- AuCrS2 (#13): DFT-LDA (remark: not the ground state) maximum site-projected spin moment 2.752 μB
- MgVRh2 (#225): r2SCAN-L volume 14.2 A^3/atom
- MgHfPtZn (P42/mmc): GGA-PBEsol electronic density of states near the Fermi level (within about 0.2 eV) 0.462 states/eV per atom
- Ta4FeCu3 (P4/mmm): GGA-PBEsol bulk modulus B0 205 GPa
- Ga2Al4As5P (#156): r2SCAN+SOC theoretical E_gap 1.40 eV
- Li2MnAlO4 (Pmn21): GGA-PBEsol volume 10.2 A^3/atom
- TiSn3S8 (R-3m), -2% biaxial strain in the (11-20) plane: PBEsol0 theoretical lowest direct bandgap 1.932 eV
- MnFe4Al3 (P4/mmm), +2% uniaxial strain along [001], other dimensions held: GGA-PBEsol avg. NN distance rNN 2.437 Å, shortest Fe–neighbor distance in the first coordination shell 2.399 Å, longest Fe–X distance (X = first-shell neighbor) 2.997 Å
- Ag2BiPO6 (#12), in the unit cell of Ag2VPO6: vdW-DF-cx theoretical E_gap 0.39 eV
- Cd3GeO4 (#1): GGA-PBEsol strong-absorption edge at α = 10 × 10⁴ cm⁻¹ 2.358 eV, 589 nm reflectivity 21.78 %, n at 589 nm 2.723, 589 nm extinction coefficient 0.251, n at 193 nm 1.773, 193 nm extinction coefficient 0.714
- PdAgCuO4 (#74), (001) biaxial strain, ε = +1%: r²SCAN longest Cu–X distance (X = first-shell neighbor) 1.916 Å, out-of-plane strain normal to (001) -1.375 %
- Cr3C2 (#63), (001) biaxial strain, ε = +1%: HSE volume 8.7 A^3/atom; vs measured: unstrained Cr3C2 (Pnma): volume = 8.98 Å³/atom (diffraction)